With r2SCAN, we obtain for SmCsO₂ in P6₃/mmc, no. 194 a V/N of 19.6 A^3/atom. Experimentally, SmCsO2 (P63/mmc) has a volume of 19.49 Å³/atom (diffraction).
Calculations on CsOsTeO6 in P4122 (gap: HSE06, wavelength: 589, thickness: 500) with r2SCAN+rVV10 yield a computed Kane energy at the minimum direct band gap of 0.04 eV.
Calculations on MnReLu in Imma, no. 74 with r2SCAN yield a maximum magnetic moment on an individual atom of 3.01 μ_B, a volume magnetization μ0M of 0.00 T, a magnitude of the spin polarization at the Fermi level of 0.0 % and an energy by which FM order is favored over the best competing order of -237 meV per magnetic atom.
With HSE06, we obtain for LuO(IO3) in P21 a magnetic moment of 0.00 Bohr magnetons per atom.
Calculations on CuCr2Se3Cl in R-3m with r2SCAN+rVV10 yield a V/N of 20.2 A^3/atom.
Calculations on IrMgLi₂ in F4̄3m, no. 216 with PBE yield a ρ_calc of 6.40 g/cm3, a formation energy with respect to competing phases of 81 meV per atom, a cohesive energy (E_coh) of 3.16 eV per atom and a density of states at the Fermi level of 0.35 per eV per atom.
Calculations on LiAuBr2 in R-3m with HSE06 yield a computed Eg (direct) of 3.96 eV.
With r2SCAN, we obtain for IrGe3 in Im-3 a magnetic moment of 0.00 Bohr magnetons per atom.
Calculations on PbMnCl6 in R-3m with r2SCAN+rVV10 yield a V/N of 25.3 A^3/atom.
Calculations on Ga5Al(BO3)6 in P-1 with G0W0 with the Bethe-Salpeter equation (from r2SCAN) yield a computed optical band gap (G0W0-BSE) of 7.04 eV.
With r2SCAN, we obtain for MgLu in Fd3̄m, no. 227 a formation enthalpy of 0.09 eV per atom.
With r2SCAN+U, we obtain for NaTiV2O6 in C2/m a V/N of 11.3 A^3/atom.
Calculations on TaBO4 in I41/amd with r2SCAN yield a ρ_calc of 8.00 g/cm3, a formation energy with respect to competing phases of -68 meV per atom and a cohesive energy (E_coh) of 7.18 eV per atom. As measured, it has a density of 7.86 g/cm³ (behierite).
Calculations on AlCuLi₄S₄ in P2₁/m, no. 11 with PBE yield a ρ_calc of 2.50 g/cm3 and a cohesive energy (E_coh) of 3.70 eV per atom.
With TASK, we obtain for RbCdAs in P-6m2 a computed band gap of 0.73 eV.
Calculations on BeNaAsO₄ in I4̄, no. 82 with r2SCAN yield a ρ_calc of 3.37 g/cm3, a formation energy with respect to competing phases of -64 meV per atom and a cohesive energy (E_coh) of 4.81 eV per atom.
With r2SCAN, harmonic, we obtain for InNaTe₂ in I4/mcm, no. 140 (element: Na) a lowest zone-center optical phonon frequency from r2SCAN (imaginary modes shown as negative) of 35 1/cm, a max. phonon frequency at q = 0 (r2SCAN, without NAC) of 191 1/cm, a DFT (r2SCAN) frequency of the lowest-lying period-doubling lattice mode (imaginary taken as negative) of 23 1/cm, a max. imag. phonon freq. (r2SCAN, listed as negative, 0 if none) of 0 1/cm, a highest phonon frequency calculated with r2SCAN of 197 1/cm and a r²SCAN mean phonon frequency of 92 1/cm.
Calculations on BeNbB in P6̄m2, no. 187 with r2SCAN yield a ρ_calc of 6.20 g/cm3, a formation energy with respect to competing phases of -71 meV per atom, a cohesive energy (E_coh) of 6.19 eV per atom and a density of states at the Fermi level of 0.08 per eV per atom.
With HSE06, we obtain for Cs4RbI5 in I4/m a computed Eg (direct) of 4.86 eV.
With r2SCAN, we obtain for Cu₃Cs₂S₄ in Fmmm, no. 69 a magnetic moment of 0.00 Bohr magnetons per atom.
With r2SCAN, we obtain for Hg₂Rb₃F₇ in I4/mmm, no. 139 a formation enthalpy of -2.29 eV per atom.
Calculations on cubic perovskite HgCsCl₃ with HSE06 yield a computed Eg (direct) of 2.01 eV.
Calculations on RbK2As in Fm-3m with HSE06 yield a computed Eg (direct) of 1.33 eV.
Calculations on SnCoF₆ in R3̄, no. 148 with r2SCAN+U yield a B0 of 25 GPa.
Calculations on LuNi4In in F-43m with r2SCAN yield a B0 of 157 GPa.
Calculations on LiMg2Ag in Fm-3m with r2SCAN yield a ρ_calc of 3.70 g/cm3, a cohesive energy (E_coh) of 2.16 eV per atom and a density of states at the Fermi level of 0.32 per eV per atom.
Calculations on Co₂MoVB₆ in Amm2, no. 38 with PBE yield a magnetic moment of 0.00 Bohr magnetons per atom.
With r2SCAN, we obtain for NbLuSr₂O₆ in I4/m, no. 87 a formation enthalpy of -3.39 eV per atom.
With r2SCAN, we obtain for Cu₃NaCs₂F₁₂ in C2, no. 5 a maximum magnetic moment on an individual atom of 1.17 μ_B, a volume magnetization μ0M of 0.00 T and an energy by which FM order is favored over the best competing order of -120 meV per magnetic atom.
Calculations on Zr₄CuSe₈ in F4̄3m, no. 216 with PBE yield a ρ_calc of 5.43 g/cm3, a formation energy with respect to competing phases of 27 meV per atom, a cohesive energy (E_coh) of 5.02 eV per atom and a density of states at the Fermi level of 0.33 per eV per atom.
Calculations on BOBr in P4₁, no. 76 with HSE06 yield a computed band gap of 5.63 eV.
With PBE, we obtain for monoclinic Lu₂O₃ a ρ_calc of 10.01 g/cm3, a formation energy with respect to competing phases of 56 meV per atom and a cohesive energy (E_coh) of 7.01 eV per atom. In experiments on Lu2O3 (bcc, Ia-3), the density is 9.42 g/cm³.